We ran PBE+U on BaTi2Cr2O9 [Pmmn, #59] and found that its unit-cell edge length a is 3.789 Å, its lattice parameter b is 14.54 Å and its unit cell dimension c is 6.285 Å.

We ran GGA-PBEsol on rhombohedral LaAlO3 [R-3c, #167] (uniaxial [11-20] strain of +2.25%) and found that its volume per atom is 11 Å^3/atom. Experiment gives unstrained LaAlO3 (R-3c) a volume of 11.05 Å³/atom (diffraction).

We ran GGA-PBEsol on Ag2AsO3F [C2/c, #15] (uniaxial [100] strain of -3%) and found that its volume per atom is 14 Å^3/atom.

When SrCdF4 [R-3m] (at 4 GPa) is calculated with r2SCAN+D3(BJ), the calculated smallest direct gap is 5.430 eV.

We ran WC on ZrN [P63/mmc] and found that its D(E) averaged from about 0.2 eV below to about 0.2 eV above EF is 0.301 states/eV per atom.

We ran r²SCAN on ordered Hf0.5Zr0.5O2 [Pmmn, #59] (biaxially strained by -0.75% in the (001) plane) and found that its volume per atom is 11 Å^3/atom.

When layered perovskite Sr2RuO4 (biaxially strained by +1.6% in the (001) plane) is calculated with vdW-DF-C09, the magnetic moment is 0.0 μB/atom.

When TaSbO5 [Pm, #6] (biaxially strained by -4.5% in the (001) plane) is calculated with HSE06@PBE, the calculated VBM–CBM gap is 3.6 eV.

We ran r²SCAN on PtIr7Ge7Si [Cm] (on the lattice of PtNi7Ge7Si) and found that its D(E) averaged from about 0.4 eV below to about 0.4 eV above EF is 0.361 states/eV per atom.

When Co4HfZrSi4 [P4/mmm, #123] is calculated with r²SCAN, the unit-cell edge length a is 3.708 Å, the unit cell dimension c is 9.568 Å, the density ρ is 7.796 g/cc, the mean nearest-neighbour distance is 2.349 Å, the shortest bond length from Hf to its first coordination sphere is 2.868 Å and the maximum distance from Hf to its first-shell neighbors is 3.011 Å.

We ran GGA-PBE on Fe2PtNi9 [P4/mmm, #123] and found that its calculated VBM–CBM gap is 0.0 eV.

We ran GGA-PBEsol on Mo3Ru6Ni [P3m1, #156] (uniaxial [1-100] strain of +1%) and found that its volume per atom is 14 Å^3/atom.